Calculated properties

As measured, Ga2Se3 (Cc) has a band gap of 2.28 eV (optical absorption edge). According to HSE06, β-Ga2Se3 (Cc) has a theoretical direct gap Eg^dir of 2.12 eV.